Computed values

| crystal | space group | system | method | remark | result | measured |
|---|---|---|---|---|---|---|
| V2ZnGaN | P3m1, #156 | - | a learned potential, on slabs that it relaxed and DFT didn't | - | mean surface energy γ of the equilibrium morphology (slabs relaxed by ML force field, not by DFT) 1.51 J m-2; surface area share of the dominant form in the equilibrium morphology (slabs relaxed by ML potential, not DFT) 37 %; Wulff shape flatness (MLIP-relaxed slabs, no DFT relaxation) 1.16; elongation of the equilibrium crystal shape from slabs relaxed with a machine-learned potential rather than DFT 1; sphericity Ψ of the Wulff construction from slabs optimized with a machine-learned interatomic potential and not with DFT 0.88 | - |
| 10^17.5 cm⁻³ Na-doped SnSe from growth at 700 °C and anion share 1 | - | - | VASP (PBEsol with hybrid band edges) | in holes, at the solubility limit | log₁₀ of the upper limit on doping in cm⁻³ 20.44 | - |
| C15 CaAl2 | Fd-3m | (111) surface | GGA-PBE | - | surface energy per unit area 0.95 J m-2 | - |
| BaPdGa | P213 | - | r2SCAN meta-GGA | - | surface energy for the energetically favored orientation and termination 0.42 J m-2 | - |
| MgPd2Sn | Fm-3m | - | r2SCAN meta-GGA | - | formation energy per atom -0.67 eV/atom | - |
| TiAl3-type Pd3In | - | - | r2SCAN+rVV10 | - | formation energy per atom -0.51 eV/atom | - |
| TmNiGe3 | Cmmm, #65 | - | r2SCAN meta-GGA | - | atomic volume 17.4 Å3/atom | - |
| BaTh3Au2Ge4(0001) surface | R-3m, #166 | - | r2SCAN meta-GGA | - | work function φ 1.51 eV | - |
| trigonal BaSi2 | P-3m1, #164 | nonmagnetic calculation | r2SCAN+rVV10 | - | formation energy per atom -0.46 eV/atom | BaSi2 (Pnma): formation enthalpy = -140 kJ/mol (powder, Knudsen effusion vapour pressures) |
| Ba3AlP3 | Cmce, #64 | - | HSE06 hybrid DFT | - | calculated E_g^dir 1.38 eV | - |
| GaAs, doped with 10^18.3 cm⁻³ Zn, grown at 950 °C with anion share 0.6 and 10^−1 bar of hydrogen, annealed at 475 °C | - | - | VASP (PBEsol with hybrid band edges) | - | log10 p (cm^-3) 18.30; log10 of the compensating charge density in cm⁻³ 15.81; thermodynamic supersaturation -0.979 eV | - |
| 1000 °C-grown GaP + 10% InP alloy (anion share 0.45, Be dopant at 10^19.1 atoms/cm³) | - | - | VASP (PBEsol with hybrid band edges) | - | thermodynamic supersaturation -0.209 eV | - |
| InTiSBr5 | P2/m | - | r2SCAN+rVV10 | - | calculated bandgap energy 1.86 eV | - |
| TlCaCl3 | Cmcm, #63 | - | r2SCAN+rVV10 | - | formation energy per atom -2.19 eV/atom | - |
| 1T-SiS2 | - | - | r2SCAN meta-GGA | - | atomic volume 19.4 Å3/atom | SiS2 (I-42d): volume = 21.34 Å³/atom (diffraction) |
| Zn2HfTiN4 | Pmn2_1, #31 | - | HSE06+D3 | - | atomic volume 11.1 Å3/atom | - |
| ThPa4 | P4/nmm, #129 | - | r2SCAN meta-GGA | - | formation energy per atom 0.06 eV/atom | - |
| CaMgPd | Pnma | - | r2SCAN meta-GGA | - | atomic volume 22.4 Å3/atom | - |
| BaIn2GeTe6 | I422, #97 | - | r2SCAN+rVV10 | - | formation energy per atom -0.64 eV/atom | - |
| Cd4TeS3 | P-43m, #215 | - | r2SCAN+rVV10 | - | magnetic moment 0.00 μB per atom | - |
| Si: the Si(001) surface with 6 F added, structure 49c93b | - | - | Our DFT code (PBEsol) | - | total energy change from the initial state 0.93 eV | - |
| LiIrGa2 | Fm-3m | (110) surface | GGA-PBE | - | surface energy per unit area 0.93 J m-2 | - |
| V2MoB6 | P6/mmm, #191 | - | r2SCAN meta-GGA | - | magnetic moment 0.00 μB per atom | - |
| SrPd3 | Pm-3m, #221 | - | r2SCAN meta-GGA | - | formation energy per atom -0.37 eV/atom | - |
| Pd/Pd(100) (T = 430 K, F = 0.3 ML/s) | - | - | VASP (PBE) | - | surface diffusion barrier on terraces 0.737 eV; step-descent barrier 0.901 eV; log₁₀(N_isl/cm⁻²) 12.68; exposed seed area fraction after 1 ML of deposition 30.5 %; atoms entering the seed layer via the exchange mechanism 0.0 % | - |
| B2 ScRh | Pm-3m | - | GGA-PBE | - | atomic volume 16.8 Å3/atom | volume = 16.45 Å³/atom (diffraction) |
| LaH3(110) surface | Fm-3m, #225 | - | GGA-PBE | - | surface energy per unit area 0.73 J m-2 | - |
| diamond NV⁻ colour centre with strain components of (−1.8, −1.8, −1.8)% at a ¹³C concentration of 1.4% | - | - | r2SCAN hyperfine tensors | - | expected number of nuclear memories per defect 0.538 | - |
| HfCoGa5 | I4/mmm | - | r2SCAN meta-GGA | - | atomic volume 15.8 Å3/atom | - |
| AcIr4B4 | I4/m, #87 | - | r2SCAN meta-GGA | - | atomic volume 13.5 Å3/atom | - |
| GdLu2Cd3 | Cmmm, #65 | - | r2SCAN meta-GGA | - | formation energy per atom -0.33 eV/atom | - |
| Rb2ZnHfO4 | I-4, #82 | - | r2SCAN meta-GGA | - | r2SCAN electronic dielectric constant 3.02 | - |